Q: What does DFT (PBEsol) give for a sheet of SnHgSeTe (+2.25% biaxial strain in its plane)?
A: The strain energy is 4.801 meV/atom and the average in-plane stress σ_2D (+ tensile, − compressive) is 1.007 N/m.

Task: estimate the r²SCAN+D3(BJ)-ATM result for trigonal Nb2TiSnS8 (P3m1).
Answer: electronic density of states near the Fermi level (within about 0.4 eV) 0.349 states/eV per atom

Task: estimate the DFT (PBEsol) result for tetragonal MoLi5NAs2 (P4/mmm).
Answer: K_0 79 GPa

Task: estimate the DFT (PBE) result for cubic PtHfSi (F-43m).
Answer: theoretical minimum direct band gap 2.143 eV

Q: What does hybrid DFT (HSE06) give for orthorhombic GaIn2As3 (Imm2) (lattice fixed to that of In2GaP3)?
A: The theoretical bandgap is 1.39 eV.

Q: What does DFT (PBE) give for TiWO5 (Pm) (at 5 GPa)?
A: The volume is 11.8 A^3/atom.

Q: What does SevenNet-0 (machine-learned potential) give for cubic W2CoTa (F-43m) ((001)-plane biaxial strain: +3%, cell clamped out of plane) (remark: not the ground state)?
A: The strain energy is 45.68 meV/atom and the mean in-plane stress σ_∥ (positive = tensile) is 14.65 GPa.

Task: estimate the DFT-LDA result for trigonal CrTaN2 (P-3m1) (lattice fixed to that of TaMoN2).
Answer: electronic density of states near the Fermi level (within about 0.2 eV) 0.635 states/eV per atom, average v_F 3.642 10⁵ m/s and largest local magnetic moment (spin contribution) 0.000 μ_B

Q: What does DFT (PBE) give for m-ZrO2?
A: The electron effective mass is 1.41 m₀.

Q: What does DFT (PBEsol) give for YPb2NbO6 (P4/mmm) (remark: doubtful)?
A: The electron effective mass is 0.47 m₀.

Q: What does PET-OMat-S (machine-learned potential) give for hexagonal La2BeSb2Te (P-6m2)?
A: The min. optical phonon freq. at Γ (imag. as negative) is 22.86 cm^-1.

Task: estimate the DFT (PBEsol) result for cubic TiBaO3.
Answer: energy relative to the P4mm phase 3.94 meV/atom

Task: estimate the WC result for rhombohedral Al2GaIn2P5 (R3m).
Answer: electron effective mass 0.13 m₀

Task: estimate the DFT (PBEsol) result for InGaP2 (P3m1).
Answer: volume 22.7 A^3/atom

Q: What does PBE+D3(BJ) give for trigonal In2PI (P3m1) (external pressure of 1.5 GPa)?
A: The volume is 27.2 A^3/atom.

Task: estimate the DFT-LDA result for monoclinic MoHfTi2C4 (C2/m) (+2.4% uniaxial deformation along [010], cell otherwise fixed).
Answer: theoretical bandgap 0.00 eV

Q: What does MACE-MPA-0 (machine-learned potential) give for a freestanding sheet of AgBP2S6 (remark: without LO-TO splitting)?
A: The top zone-centre optical mode is 632 cm^-1.

Q: What does PET-OMat-S (machine-learned potential) give for tetragonal GeBiSbTe4 (I-4m2)?
A: The min. optical phonon freq. at Γ (imag. as negative) is -108.6 cm^-1.

Q: What does WC give for orthorhombic PtZrGe2 (Pmn21)?
A: The electronic density of states near the Fermi level (within about 0.2 eV) is 0.411 states/eV per atom.

Q: What does DFT (PBEsol) give for monoclinic Mo2W2Ta (C2/m)?
A: The theoretical bandgap is 0.00 eV.

Task: estimate the HSE06@PBE result for hexagonal SnC (P63mc) (uniaxially strained by -1.6% along [1-100]).
Answer: theoretical minimum direct band gap 1.656 eV

Q: What does GFN1-xTB (tight binding) give for zinc-blende InP (F-43m) (-1.2% biaxial strain in the (110) plane)?
A: The volume is 26.3 A^3/atom.
Experiment gives unstrained InP (F-43m) a volume of 25.03 Å³/atom (diffraction).

Q: What does DFT (PBE) give for monoclinic Ga12MnW2 (Cm)?
A: The a-axis length is 5.252 Å, the lattice constant b is 17.93 Å, the c-axis length is 5.242 Å and the conventional unit-cell parameter β is 100.7 °.

Task: estimate the PBE+D3(BJ) result for rhombohedral Ag3InO2 (R-3m).
Answer: electronic density of states near the Fermi level (within about 0.2 eV) 0.145 states/eV per atom